First-principles data

MS1 gives YbOCl in R-3m (-3% uniaxial strain along [11-20]) a conduction-band effective mass of 1.20 mₑ.

r2SCAN meta-GGA predicts that monoclinic Au1 Ba4 Ni1 in C2/m has an average distance from the Ni site to its 6 nearest neighbors of 3.111 Å.

r2SCAN meta-GGA gives Rb3SbF6 in R3 (-1% biaxial strain in the (0001) plane) a strain energy of 1.083 meV per atom and an average in-plane normal stress (+ tensile, − compressive) of -0.632 GPa.

r2SCAN meta-GGA predicts that monoclinic Cu1 O4 Sn1 Zn2 in P2/m has a cell volume per atom of 12.9 Å³/atom.

MS-PBEl predicts that HfNiGe in P-62m has a DOS near E$_{F}$ (about ±0.2 eV) of 0.417 states/eV per atom.

HSE06 hybrid DFT predicts that orthorhombic Ca3 H2 Pb1 in Cmcm has a calculated direct band gap of 0.514 eV, an arithmetic mean of the Voigt and Reuss shear moduli of 26.35 GPa, an isotropic Young's modulus in the Voigt–Reuss–Hill (VRH) scheme of 63.49 GPa, a polycrystalline Poisson's ratio ν (Hill average) of 0.204, a longitudinal wave velocity of the polycrystalline aggregate of 4.179 km/s and a v$_{t}$ (polycrystal) of 2.547 km/s.

r2SCAN meta-GGA gives paraelectric lithium metatantalate a hole conductivity effective mass (directional harmonic mean) of 1.723 mₑ.

DFT (PBEsol) predicts that tetragonal Bi1 Er1 Zr1 in P4/nmm has a crystallographic density D$_{x}$ of 9.800 g/cm3, an average nearest-neighbor distance ⟨d$_{NN}$⟩ of 3.128 Å, a lattice parameter along the a axis of 4.409 Å, a lattice constant c of 8.150 Å and an average distance from the Er site to its 5 nearest neighbors of 3.176 Å.

SCAN predicts that trigonal Cr1 Hf1 Mn1 O6 in P312 (remark: doubtful: it includes the strain energy of another functional's geometry) has a formation enthalpy of -2.71 eV atom⁻¹.

MACE-MPA-0 (machine-learned potential) gives monoclinic Cs2 I4 O2 U1 in C2/m a B$_{0}$ of 10 GPa.

DFT (PBEsol) gives TaBe2 in Fd-3m a DOS near E$_{F}$ (about ±0.2 eV) of 0.676 states/eV per atom.

HSE06 hybrid DFT gives rhombohedral ordered PbS$_{0.25}$Se$_{0.75}$ in R$\bar{3}$m (at the lattice parameters of Ba$_{4}$SSe$_{3}$) a calculated direct band gap of 1.388 eV.

r2SCAN meta-GGA predicts that tetragonal Cd1 Ni5 P1 in P4/mmm has a C33 of 258.6 GPa, a C44 of 72.79 GPa, a polycrystalline Poisson's ratio ν (Hill average) of 0.332, a longitudinal wave velocity of the polycrystalline aggregate of 5.655 km/s, a v$_{t}$ (polycrystal) of 2.836 km/s and a θ$_{D}$ from elastic constants of 412.5 K.

r2SCAN meta-GGA gives hexagonal B3 Ni2 in P6$_{3}$/mmc a C33 of 447.4 GPa, a C44 of 165.6 GPa, a polycrystalline Poisson's ratio ν (Hill average) of 0.319, a longitudinal wave velocity of the polycrystalline aggregate of 7.908 km/s, a v$_{t}$ (polycrystal) of 4.078 km/s and a θ$_{D}$ from elastic constants of 671.7 K.

rVV10 predicts that triclinic C3 I6 in P$\bar{1}$ has a crystallographic density D$_{x}$ of 4.801 g/cm3, an average nearest-neighbor distance ⟨d$_{NN}$⟩ of 1.945 Å, a lattice parameter along the a axis of 8.086 Å, a b-axis length of 8.499 Å, a lattice constant c of 8.695 Å and an average I-site bond length (first coordination sphere) of 2.218 Å.

SOGGA11 predicts that V2Fe in P-3m1 (on the lattice of V2Ru) has a magnetic moment of 0.00 μB/atom.

PET-OMat-S (machine-learned potential) gives MoCo3Si4 in R3 a cell volume per atom of 12.1 Å³/atom.

SOGGA gives ZrTiNbSb in I4/mmm a DOS near E$_{F}$ (about ±0.2 eV) of 0.680 states/eV per atom.

r2SCAN meta-GGA gives orthorhombic Al1 In1 Mg1 Sc1 in Pmmm a cell volume per atom of 20.2 Å³/atom.

HSE06 hybrid DFT predicts that orthorhombic Ag$_{3}$Sn (biaxial ε$_{∥}$ = -1%, (100) plane) has a DOS near E$_{F}$ (about ±0.2 eV) of 0.213 states/eV per atom, a strain energy of 1.784 meV per atom and an average in-plane normal stress (+ tensile, − compressive) of -1.487 GPa.

r2SCAN meta-GGA predicts that Ba2MnO3 in P-3m1 has a cell volume per atom of 17.2 Å³/atom. Measurements on Ba2MnO3 (Cc) find a volume of 17.88 Å³/atom (diffraction).

DFT (PBEsol) gives VPd3 in Pm-3m a DOS near E$_{F}$ (about ±0.2 eV) of 1.167 states/eV per atom, a spin polarization around the Fermi energy of 88.56 % and a maximum atom-resolved spin moment of 1.270 μ_B.

PET-MAD-S 1.6 (machine-learned potential) gives monoclinic C4 Hf3 Nb2 in C2/m a formation enthalpy of -0.94 eV atom⁻¹.

HSE06 hybrid DFT predicts that Hf2RuIr in Fm-3m has a DOS near E$_{F}$ (about ±0.2 eV) of 0.738 states/eV per atom, a mean Fermi speed of 4.682 10⁵ m/s, a C11 of 115.3 GPa, a C12 of 266.7 GPa and a C44 of 90.27 GPa.

DFT (PBEsol) gives cubic B1 Cu1 N4 Si4 in P$\bar{4}$3m a cell volume per atom of 24.7 Å³/atom.

HSE06 hybrid DFT gives orthorhombic Ge6 W1 Zr2 in C222 a formation enthalpy of -0.35 eV atom⁻¹.

HSE06 hybrid DFT gives triclinic Ag4 Au1 La2 Pd1 in P1 (P1-type order, 33% pairs of dissimilar atoms) (remark: doubtful: it includes the strain energy of another functional's geometry) a ΔE relative to the C2 configuration of 3.499 meV per atom.

r2SCAN meta-GGA gives tetragonal Se1 Sn3 Te2 in I4/mmm (+1% strain applied along the [001] axis) a lattice parameter along the a axis of 4.428 Å, a lattice constant c of 18.93 Å, a crystallographic density D$_{x}$ of 6.176 g/cm3, an average nearest-neighbor distance ⟨d$_{NN}$⟩ of 3.079 Å, a minimum first-shell distance around Sn of 3.025 Å and a first-shell Sn bond distance (max.) of 3.262 Å.

vdW-DF3-opt2 gives orthorhombic carbon dioxide in Pbcn (external pressure of 4.5 GPa) a lowest zone-center optical phonon frequency (negative if imaginary) of -34.49 1/cm.

DFT-LDA predicts that Os3Ge in Pm-3m (on the lattice of Fe3Ge) has a DOS near E$_{F}$ (about ±0.2 eV) of 1.283 states/eV per atom and a mean Fermi speed of 3.746 10⁵ m/s.

AM05 gives orthorhombic Li2 Nb1 O6 Ta1 in Imm2 (remark: doubtful: it includes the strain energy of another functional's geometry) a formation enthalpy of -2.57 eV atom⁻¹.

EAM (force field) gives trigonal Au7 Cu2 in P$\bar{3}$1m a cell volume per atom of 15.9 Å³/atom.